Computed values

- VCaSeO₆ [P3̄1c]: DFT-r2SCAN largest magnetic moment from the spin density integrated over an atomic sphere 0.71 μ_B
- GaCo₅Mn₄ [P4/mmm]: DFT-r2SCAN largest magnetic moment from the spin density integrated over an atomic sphere 3.15 μ_B
- In₅Mn₂Nb₄ [P2/m]: DFT-r2SCAN largest magnetic moment from the spin density integrated over an atomic sphere 1.83 μ_B
- CrYO₃ [Pnma]: r2SCAN+U largest magnetic moment from the spin density integrated over an atomic sphere 2.38 μ_B, mean spin splitting ⟨ΔEs⟩ of the filled bands (topmost 1 eV) 0.020 eV, average spin splitting in the lowest 1 eV of unoccupied states 0.014 eV, stabilization energy of the best altermagnetic state over the best competing magnetic state 3.0 meV per magnetic atom [experimental value: ordered moment = 2.96 μB (for Cr, 4.2 K)]
- OsTiLaO₆ [P312]: DFT-r2SCAN largest magnetic moment from the spin density integrated over an atomic sphere 1.38 μ_B
- BiInTi₄ [Cmmm]: DFT-r2SCAN largest magnetic moment from the spin density integrated over an atomic sphere 0.67 μ_B
- MgCrB4 [Immm]: DFT-r2SCAN largest magnetic moment from the spin density integrated over an atomic sphere 2.00 μ_B
- Np₃K₅O₁₂ [P6̄2m]: r2SCAN+U largest magnetic moment from the spin density integrated over an atomic sphere 0.67 μ_B
- Al₉Fe₂La [P6/mmm]: DFT-r2SCAN largest magnetic moment from the spin density integrated over an atomic sphere 0.85 μ_B
- Fe₂WB [Cmcm]: DFT-r2SCAN largest magnetic moment from the spin density integrated over an atomic sphere 2.03 μ_B, stabilization energy of the best altermagnetic state over the best competing magnetic state -30 meV per magnetic atom
- NaCl-type PuAs: r2SCAN+rVV10 largest magnetic moment from the spin density integrated over an atomic sphere 4.79 μ_B [experimental value: ordered moment = 0.67 μB (for Pu)]
- MnNi₂Na₂O₆ [C2/m]: r2SCAN+U largest magnetic moment from the spin density integrated over an atomic sphere 2.61 μ_B